As measured, unstrained GeTe (Fm-3m) has a volume of 26.81 Å³/atom (diffraction). alpha-GeTe (R3m) (+1.6% biaxial strain in the (11-20) plane) was studied in DFT (LDA), where its volume equals 27 Å³/atom.
Within PET-OMat-S (machine-learned potential), Rb5CuSe3 (P-62m) ((11-20)-plane biaxial strain: +3%) is found to have a volume of 42 Å³/atom.
Ni3Sn2Sb2 (C2/m) (+1.5% uniaxial deformation along [001]) was studied in DFT (LDA), where its volume equals 17 Å³/atom.
Within DFT (PBE), Ti3MoRuCo (P4mm) ((001)-plane biaxial strain: -0.5%) is found to have a volume of 14 Å³/atom.
Ta2Cr3Si (P63/mmc) was studied in DFT (PBE), where its volume equals 14 Å³/atom.
In the lab, unstrained CaMgSi (Pnma) shows a volume of 22.68 Å³/atom (100 K, diffraction). CaMgSi (Pnma) ((001)-plane biaxial strain: -0.75%) was studied in DFT (PBEsol), where its volume equals 22 Å³/atom.
Within rVV10, Sn4SSeTe2 (Pm) is found to have a volume of 31 Å³/atom.
Within DFT (LDA), Pd3AlPb2Br2 (Imm2) (at p = 1.5 GPa) is found to have a volume of 22 Å³/atom.
Within PET-MAD-S 1.6+D3(BJ) (machine-learned potential), SnSi2N4 (Imma) is found to have a volume of 10 Å³/atom.
Within MACE-MPA-0 (machine-learned potential), CaCdAsI (Pmm2) (+3% uniaxial deformation along [001]) is found to have a volume of 39 Å³/atom.
Ta6CN5 (P2/m) (at 1.5 GPa) was studied in DFT (PBE), where its volume equals 11 Å³/atom.
Measurements on unstrained Cs2AgBiCl6 (Fm-3m) find a volume of 31.43 Å³/atom (293 K, diffraction). Within DFT (PBE), Cs2AgBiCl6 double perovskite (Fm-3m) (-1.2% biaxial strain in the (111) plane) is found to have a volume of 32 Å³/atom.
Sn2CGe (Pm) was studied in MACE-MPA-0 (machine-learned potential), where its volume equals 20 Å³/atom.
In the lab, unstrained CsNbF6 (R-3) shows a volume of 18.22 Å³/atom (diffraction). CsNbF6 (R-3) (-1.5% uniaxial deformation along [0001]) was studied in optB88-vdW, where its volume equals 17 Å³/atom.
Within MACE-MPA-0+D3(BJ) (machine-learned potential), SrHgPBr (Pmm2) (-1% uniaxial deformation along [010]) is found to have a volume of 30 Å³/atom.
CoBr2 (P-3m1) was studied in rVV10, where its volume equals 25 Å³/atom.
Within PBEsol+U, Pb2SnTiO6 (Imm2) is found to have a volume of 13 Å³/atom.
Within GFN1-xTB (tight binding), ordered Sn0.5Ge0.25Si0.25 (Pmm2) ((001)-plane biaxial strain: +0.75%) is found to have a volume of 28 Å³/atom.
Within PET-OMat-S (machine-learned potential), AuSnTeSe (R3m) is found to have a volume of 26 Å³/atom.
Li4Cd2CS2 (P4/mmm) (at p = 1.5 GPa) was studied in PET-OMAD-S (machine-learned potential), where its volume equals 15 Å³/atom.
Within DFT (PBE), Y2Sc3InN6 (Cm) is found to have a volume of 13 Å³/atom.
In the lab, Ti5Te4 (I4/m) at ambient pressure shows a volume of 21.65 Å³/atom (diffraction). Ti5Te4 (I4/m) (at p = 8 GPa) was studied in DFT (PBE), where its volume equals 20 Å³/atom.
Within PBE+D3, MgSiN2 (R3m) is found to have a volume of 11 Å³/atom.
Within DFT (PBE), ordered PbS0.5Se0.5 (R-3m) (at p = 3 GPa) is found to have a volume of 27 Å³/atom.